Calculated properties

crystal, symmetry, case, theory, remark, result, expt.
Si2GeSn, R3m, -, SCAN, doubtful: it includes the strain energy of another functional's geometry, ΔHf 0.15 eV atom⁻¹, -
Ga4Al4P3As5, Pm, -0.8% uniaxial strain along [010], GGA-PBEsol, -, longest P bond length in the first coordination shell 2.387 Å; mean transverse strain ε_trans 0.189 %, -
CsPbIF2, P4/mmm, -, SevenNet-l3i5 (machine-learned potential), -, cell volume per atom 33.0 A^3/atom, -
LiAgCuTe2, C2/m, -, DFT-LDA, doubtful: it includes the strain energy of another functional's geometry, ΔHf -0.04 eV atom⁻¹, -
Li2Be2CSe, P4mm, on the lattice of Li2Be2CTe, PBE+D3(BJ), -, theoretical bandgap 0.90 eV, -
NbV2C2Sn, Imm2, at 3 GPa, PET-OMat-S (machine-learned potential), -, cell volume per atom 15.3 A^3/atom, -
WMo3S8, Cm, +1.5% uniaxial strain along [001], PET-OMat-S+D3(BJ) (machine-learned potential), -, strain energy per atom 2.423 meV/atom; uniaxial stress σ (positive in tension) 2.938 GPa, -
Li2TaPO6, P4/m, at 8 GPa, MACE-MPA-0+D3(BJ) (machine-learned potential), -, cell volume per atom 9.2 A^3/atom, -
Cs3HBr2, P-6m2, -, PET-MAD-S 1.6 (machine-learned potential), -, Hill-averaged shear modulus GH 4.16 GPa; modulus of elasticity (Hill average) 11.05 GPa; single-crystal elastic constant C11 13.68 GPa; single-crystal elastic constant C12 7.55 GPa; single-crystal elastic constant C13 7.46 GPa; single-crystal elastic constant C33 28.06 GPa, -
SrTiN2, P4/nmm, at 10 GPa, GGA-PBEsol, -, volumetric change -6.472 %, -
InAl3As4, Amm2, -, GW (G₀W₀@PBE), -, theoretical Eg (direct) 1.840 eV, -
Nb3Co3Ge2Si, P-62m, -, GGA-PBEsol, doubtful, magnetization M 0.16 μB per atom, -
fluorite CdF2, Fm-3m, +1.6% biaxial strain in the (111) plane, PBE+D3, -, strain energy per atom 2.163 meV/atom; half-trace of the in-plane stress tensor (compression negative) 1.556 GPa, -
CoFe, Pm-3m, "+3% uniaxial strain along [111], other dimensions held", MACE-MPA-0 (machine-learned potential), -, strain energy per atom 12.45 meV/atom; uniaxial stress σ (positive in tension) 11.02 GPa, -
pyrochlore cadmium pyroantimonate, -, on the lattice of Cd2Os2O7, WC, -, theoretical Eg (direct) 0.788 eV, -
Ta3NbC4, Pmmm, +1.5% uniaxial strain along [001], PET-MAD-S 1.6 (machine-learned potential), -, cell volume per atom 11.2 A^3/atom, -
MoRuN2, P3m1, at 5 GPa, r²SCAN, -, DOS near EF (about ±0.2 eV) 0.592 states/eV per atom, -
AuInSi, I4mm, -, r2SCAN+rVV10, -, DOS near EF (about ±0.2 eV) 0.428 states/eV per atom; mean carrier speed at the Fermi energy 10.21 10⁵ m/s, -
Cr2AlB2, Cmmm, -, r²SCAN, doubtful: it includes the strain energy of another functional's geometry, ΔHf -0.38 eV atom⁻¹, -
CaHCl (calcium hydride chloride), -, two-dimensional (2D) nanosheet, PBE+SOC, -, electron effective mass 0.62 m0, -
CuRh2Se4, Fd-3m, -1.6% biaxial strain in the (001) plane, r²SCAN, -, density 7.208 g/cm³; mean nearest-neighbour distance 2.404 Å; shortest center-to-vertex distance in the Rh coordination polyhedron 2.475 Å; longest Rh bond length in the first coordination shell 2.487 Å; strain component in the direction normal to (001) 1.713 %, -
La2ScInO6, P21/c, +2.4% biaxial strain in the (001) plane, GGA-PBEsol, -, cell parameter a 5.804 Å; unit-cell parameter b 5.994 Å; c lattice constant 9.835 Å; density 6.404 g/cm³; mean nearest-neighbour distance 2.170 Å; shortest center-to-vertex distance in the In coordination polyhedron 2.140 Å, -
Ba2HgH6, I4/mmm, -, r²SCAN, -, electron effective mass 0.49 m0, -
MgCoO2, P3m1, -, PET-OMat-S (machine-learned potential), not the ground state, compression modulus 121 GPa, -
Pb6SSe2Te3, C2, -, GGA-PBE, doubtful, electron effective mass 0.15 m0, -
LiCl (lithium chloride), P63/mmc, -, SCAN, -, cell volume per atom 17.7 A^3/atom, LiCl (Fm-3m): volume 17.00 Å³/atom (diffraction)
defect chalcopyrite cadmium gallium telluride, I-4, -, PET-OMAD-S (machine-learned potential), -, cell volume per atom 31.3 A^3/atom, volume 31.32 Å³/atom (diffraction)
Sr2HfFeO6, Fm-3m, no spin, GGA-PBE, doubtful, DOS near EF (about ±0.4 eV) 0.620 states/eV per atom, -
beta-magnesium arsenide, P-3m1, +1% biaxial strain in the (10-10) plane, GGA-PBEsol, doubtful, static relative permittivity 24.8, -
Rh (metallic rhodium), -, at 7.5 GPa, CHGNet 0.3.0 (machine-learned potential), -, cell volume per atom 13.8 A^3/atom, Rh (Fm-3m) at ambient pressure: volume 13.75 Å³/atom (diffraction)
HfZrO4, I-4m2, -, r²SCAN, -, theoretical bandgap 4.72 eV, -
Nb2TiVSe8, C2/m, -, r²SCAN, -, DOS near EF (about ±0.4 eV) 0.439 states/eV per atom; spin polarisation near the Fermi level 52.71 %; highest spin moment of any atom 1.829 μB, -